Calculated properties

Within PBEsol, rhombohedral CdInPSe [R3m, #160] (remark: without LO-TO splitting) is found to have a highest-frequency Γ mode without LO–TO splitting of 303 cm-1.
Within SevenNet-l3i5 (machine-learned potential), monoclinic Na₂CdSiSeTe₃ [Cm, #8] (remark: without LO-TO splitting) is found to have a highest-frequency Γ mode without LO–TO splitting of 369 cm-1.
Within LDA, NaAgTl2S2Se2 [C2] (remark: doubtful: it includes the strain energy of another functional's geometry) is found to have an excess enthalpy over a mechanical mixture of I212121 AgTlSSe and I212121 NaTlSSe of 6.005 meV/atom.
Within MACE-MPA-0 (machine-learned potential), orthorhombic TaHfV₂N₄ [Pmm2, #25] (remark: without LO-TO splitting) is found to have a highest-frequency Γ mode without LO–TO splitting of 618 cm-1.
Within r2SCAN, BaPbSO6 [P312] is found to have a lowest zone-centre optic mode frequency (negative when imaginary) of 69.05 cm-1, an average electronic part of the relative permittivity of 3.926, a zero-frequency electronic refractive index (directional average) of 1.982 and a Δn (ne − no) of -0.328.
Within HSE06, tetragonal Au₂InZn₃ [P4̄m2, #115] (remark: doubtful) is found to have a density of states within about 0.2 eV of the Fermi energy of 0.290 states/eV per atom.
orthorhombic silicon(IV) oxide (SiO₂) [Ibam, #72] (-2.4% (010) biaxial strain) was studied in non-SCC DFTB (tight binding), where its atomic volume equals 12 Å3/atom. As measured, unstrained SiO2 (P3121) has a volume of 12.56 Å³/atom (diffraction).
Within PET-OMAD-S (machine-learned potential), SrPtSi3 [I4mm] is found to have a VRH shear modulus G of 48.36 GPa, an isotropic Young's modulus in the Voigt–Reuss–Hill (VRH) scheme of 124.8 GPa, an elastic constant C11 of 148.4 GPa, an elastic constant C12 of 66.06 GPa, an elastic constant C13 of 75.14 GPa and an elastic constant C33 of 166.7 GPa.
triclinic K₂SeSO₅ [P1, #1] was studied in HSE06, where its ρ equals 2.524 g/cc, its ⟨dNN⟩ equals 1.839 Å, its cell length a equals 5.024 Å, its b-axis lattice constant equals 5.354 Å, its c equals 7.247 Å and its average distance from the K site to its first coordination shell equals 2.921 Å.
trigonal Hg₅ZnS₂Te₄ [P3m1, #156] was studied in Stillinger-Weber (force field), where its atomic volume equals 30 Å3/atom.
Within HSE06, trigonal B₂NP [P3m1, #156] (-1.5% (112̄0) biaxial strain) is found to have a theoretical smallest valence-to-conduction band gap at the same k-point of 1.854 eV.
Within optB86b-vdW, Co4SiGe [P4/mmm] (remark: doubtful) is found to have a spin polarisation near the Fermi level of -17.76 % and a largest local spin magnetic moment μ_spin of 0.188 μB.